{"formula": "ordered NbRh2Zn0.5Hg0.5", "sg": "No. 65", "xc": "PBEsol", "compression modulus [GPa]": 229}
{"formula": "Sc2Te3", "sg": "No. 167", "expt.": "Sc2Te3 (Fddd): volume = 29.41 Å³/atom (298 K, diffraction)", "xc": "PBEsol", "cell volume per atom [Å3/atom]": 29}
{"formula": "ordered Ru2NiAl2.5Ga0.5", "sg": "No. 139", "xc": "vdW-DF", "remark": "doubtful: it includes the strain energy of another functional's geometry", "energy of mixing ΔE_mix (reference states: Ru2NiAl3 and Ru2NiGa3, both in space group P4/mmm) [meV per atom]": 2.498}
{"formula": "YCuZnAl2", "sg": "No. 107", "xc": "PBEsol", "remark": "without LO-TO splitting", "highest optical phonon frequency at Γ [cm^-1]": 320}
{"formula": "Mg2Zn5S7", "sg": "No. 160", "xc": "PBEsol", "electron effective mass m* [m_e]": 0.18}
{"formula": "Y2VFeO2Se4", "sg": "C2/m", "xc": "AM05", "remark": "doubtful: it includes the strain energy of another functional's geometry", "energy of mixing ΔE_mix (reference states: YVOSe2 and YFeOSe2, both in space group C2/m) [meV per atom]": -35.06}
{"formula": "Ba2CuN2", "sg": "I4/mmm", "xc": "PBEsol", "phonon contribution to the basal-plane electrical resistivity at 300 K [μΩ-cm]": 28.96, "phonon-limited electrical resistivity ρc at 300 K [μΩ-cm]": 3962, "electron-phonon coupling constant λ": 0.315, "average distance an electron travels between collisions at 300 K [nm]": 4.822}
{"formula": "LaMg4Ge3", "sg": "P4/mmm", "xc": "PBEsol", "calculated electronic band gap [eV]": 0.0}
{"formula": "CuIn2AsSe2", "sg": "I-4m2", "case": "+1.5% biaxial strain in the (001) plane", "xc": "r2SCAN", "lattice constant a [Å]": 4.275, "c lattice constant [Å]": 17.18, "density ρ [g/cm^3]": 5.565, "mean distance to the closest neighbouring atom [Å]": 2.540, "shortest bond length from In to its first coordination sphere [Å]": 2.629, "maximum first-shell bond length around indium [Å]": 2.648}
{"formula": "RhCo4", "sg": "No. 87", "xc": "BLYP", "cell volume per atom [Å3/atom]": 12}
{"formula": "RbCeS2", "sg": "No. 166", "xc": "PBEsol+SOC", "largest local magnetic moment (spin contribution) [μ_B]": 0.867, "maximum on-site orbital magnetic moment (absolute value) [μ_B]": 0.696}
{"formula": "Ba2BiTaO6", "sg": "No. 148", "case": "under 20 GPa pressure", "xc": "PBEsol", "cell volume per atom [Å3/atom]": 14}
{"formula": "HfTi2Rh3Ni2B", "sg": "No. 38", "xc": "MACE-MPA-0 (machine-learned potential)", "Hill shear modulus [GPa]": 70.06, "E_Hill [GPa]": 186.9, "maximum zone-centre phonon frequency ω_max of the modelled cell [cm^-1]": 473.5, "energy of mixing ΔE_mix (reference states: Hf3Rh3Ni2B and Ti3Rh3Ni2B, both in space group P-62m) [meV per atom]": 11.94, "VRH Poisson's ratio": 0.334, "longitudinal acoustic velocity (polycrystalline average) [km s⁻¹]": 5.361}
{"formula": "tetragonal YNbO4", "sg": "No. 88", "case": "(001) in-plane biaxial strain of +2.4%, no out-of-plane cell relaxation", "xc": "r2SCAN", "energy difference ΔE with respect to the unstrained lattice [meV per atom]": 16.11, "mean in-plane stress σ∥ (positive = tensile) [GPa]": 8.135}
{"formula": "LaHSe2", "sg": "No. 11", "xc": "PBEsol", "electron effective mass m* [m_e]": 1.12}
{"formula": "KAlO2", "sg": "No. 33", "xc": "PBEsol", "remark": "without LO-TO splitting", "highest optical phonon frequency at Γ [cm^-1]": 888}
{"formula": "cubic Na3Sb", "sg": "No. 225", "case": "uniaxial [001] strain of -0.5%", "xc": "PBEsol", "remark": "without LO-TO splitting", "highest optical phonon frequency at Γ [cm^-1]": 169}
{"formula": "SrSiSn3", "sg": "Fmm2", "xc": "rev-vdW-DF2", "remark": "doubtful", "electronic DOS in a window of about ±0.2 eV centered on the Fermi energy [states/eV per atom]": 0.415}
{"formula": "Mg4ZnCdS6", "sg": "C2/m", "xc": "PBEsol", "polycrystalline transverse sound velocity [km s⁻¹]": 3.584, "elastic Debye temperature θD [K]": 456.2}
{"formula": "BaSc2La", "sg": "No. 123", "xc": "LDA", "remark": "doubtful", "electronic DOS in a window of about ±0.2 eV centered on the Fermi energy [states/eV per atom]": 1.769, "average Fermi velocity [10⁵ m/s]": 2.192}
{"formula": "Zn2ScPd2", "sg": "No. 12", "case": "with the lattice vectors of Mg2ScPd2", "xc": "HSE06", "electronic DOS in a window of about ±0.2 eV centered on the Fermi energy [states/eV per atom]": 0.344}
{"formula": "NbNi4Ga", "sg": "No. 12", "case": "(010) in-plane biaxial strain of +2%, no out-of-plane cell relaxation", "xc": "SevenNet-0 (machine-learned potential)", "remark": "without LO-TO splitting", "highest optical phonon frequency at Γ [cm^-1]": 227}
{"formula": "Mn2CoGa", "sg": "No. 216", "case": "+0.8% biaxial strain parallel to (111)", "xc": "MS-PBEl", "cell volume per atom [Å3/atom]": 13}
{"formula": "Ca2AsH", "sg": "No. 164", "xc": "PET-MAD-S 1.6 (machine-learned potential)", "cell volume per atom [Å3/atom]": 25}